First-principles data

* Mg2Cd2S3Se [Pmmm]: HSE03 calculated energy band gap 0.67 eV
* AgBO2 [C2/c], (001) facet, 9.5 Å thick film: r2SCAN calculated energy band gap 2.26 eV
* Ca2Pt2Cd, (010) film, thickness ~9 Å, Au replacing the outermost Pt atoms: mBEEF calculated energy band gap 0.00 eV
* Zr5ZnPb3 [P63/mcm]: r2SCAN calculated energy band gap 0.00 eV
* Bi4SiGeO10 [Cm]: mTASK calculated energy band gap 4.31 eV
* MgYZn [P-62m], (10-10) facet, 6.4 Å thick film: PBEsol calculated energy band gap 0.00 eV
* BaHgAsF [P4/nmm], (100) facet, 4.4 Å thick film: HSE06 calculated energy band gap 1.10 eV
* HfTiTe4 [P2/m], sheet, 3-layer: r²SCAN+D3(BJ) calculated energy band gap 0.00 eV
* PbO2 [Pnma], (100) facet, 8.1 Å thick film: PBEsol (remark: doubtful: the gap is so narrow that the bands may be crossed or inverted) calculated energy band gap 0.02 eV; vs lab value: bulk PbO2 (β, P42/mnm): optical gap 1.7 eV
* HfTiNi2Si2 [P-4m2]: HSE06 calculated energy band gap 1.00 eV
* Pd6Au2Ag [C2/m]: HSE12s calculated energy band gap 0.00 eV
* Hf5Ru6Sn [Immm], (001) facet, 13.6 Å thick film: HSE06 calculated energy band gap 0.00 eV
* Mg5Pd4In4 [I4/m], (101) facet, 9.9 Å thick film: HISS calculated energy band gap 0.00 eV
* WMo10 [C2/m]: HSE06 calculated energy band gap 0.00 eV
* SrMg2Ir2 [I4/mmm]: HSE06 calculated energy band gap 0.00 eV
* CoNi2Si3 [P21/m]: rSCAN calculated energy band gap 0.00 eV
* B2 SmRh: TASK calculated energy band gap 0.00 eV
* LaPtNi4 [Cmmm]: HSE06 calculated energy band gap 0.00 eV
* Cd4MgS3Te2 [Cm]: HSE06 calculated energy band gap 1.66 eV
* TiTa2Ru4Al [P4/mmm], (110) surface, 8.7 Å film: HSEsol calculated energy band gap 0.00 eV
* La3Pt2NiSn3 [P-62m], (10-10) facet, 19.7 Å thick film: HSEsol calculated energy band gap 0.00 eV
* SrNiF4 [Cmc21], (010) surface, 7.2 Å film: PBEsol (remark: not the ground state) calculated energy band gap 0.90 eV
* PuOCl [P4/nmm], (100) surface, 9.8 Å film: r2SCAN (remark: doubtful) calculated energy band gap 0.00 eV
* Ba2PdO3 [Immm], (001) facet, 13.2 Å thick film: PBEsol (remark: doubtful: the gap is so narrow that the bands may be crossed or inverted) calculated energy band gap 0.03 eV
* V2S3 [R-3c], (10-11) facet, 4.6 Å thick film: HSE06 (remark: doubtful) calculated energy band gap 0.97 eV
* GaP [P42/mnm]: Hartree-Fock calculated energy band gap 7.40 eV; vs lab value: GaP (sphalerite, F-43m): band gap 2.35 eV (298 K)
* VCr7 [I4/mmm]: r2SCAN calculated energy band gap 0.00 eV
* LaNbO4 [P2/c]: HSE06 calculated energy band gap 5.00 eV; vs lab value: LaNbO4 (C2/c): optical gap 4.35 eV (from a fit that allows for excitons, at an unstated temperature, by diffuse reflectance, on a powder)
* Be2CdSe3 [Cc]: TPSSh calculated energy band gap 3.18 eV
* Zr8GaCo3 [P422]: r2SCAN calculated energy band gap 0.00 eV
* PdPb2, (100) film, thickness ~14 Å, Ge replacing the outermost Pb atoms: HSE06 calculated energy band gap 0.00 eV
* Pt3Zn2 [R-3m], (0001) facet, 10.6 Å thick film: LDA calculated energy band gap 0.00 eV